Computed values

- Ni3Cu4 (I4/mmm, tetragonal): DFT-LDA (remark: doubtful: it includes the strain energy of another functional's geometry) formation energy 0.0 eV/atom
- BaSrCd4Si4 (Cm): DFT (PBEsol) formation energy -0.2 eV/atom
- VOCl, nanosheet: DFT (PBEsol) density of states within about 0.2 eV of the Fermi level 0.796 states/eV per atom, spin polarisation near the Fermi level 99.95 %, largest spin moment on one atom 1.848 μB
- ferroelectric LiTaO3 (R3c, rhombohedral): SevenNet-0 (machine-learned potential) elastic constant C44 74.83 GPa; vs measured: C44 94 GPa (trigonal, single crystal, constant electric field)
- Li2MnP2O8 (C2/c, monoclinic): PBE+U largest spin moment on one atom 3.180 μB
- Zr2CN (R-3m): DFT (PBEsol) density 7.032 g/cm³, mean distance to the nearest neighbour 2.289 Å, lattice constant a 3.268 Å, lattice constant c 31.94 Å, mean distance from the Zr site to its 6 nearest neighbours 2.309 Å
- ordered Ga0.75Al0.25N (Cm, monoclinic): r2SCAN+rVV10 calculated smallest direct gap 2.841 eV; vs measured: Ga0.75Al0.25N (alloy, P63mc): band gap 3.95 eV (film, 106 nm, 300 K, spectroscopic ellipsometry)
- Li2GeWTe6 (R3, rhombohedral): DFT (PBEsol) density of states within about 0.2 eV of the Fermi level 0.618 states/eV per atom